Rb2U3O8(TeO3)2 (P-1): theory against experiment

Volume: experiment: 17.52 Å³/atom (diffraction) | calculated: r2SCAN meta-GGA 18.11 Å³/atom; r2SCAN+rVV10 17.36 Å³/atom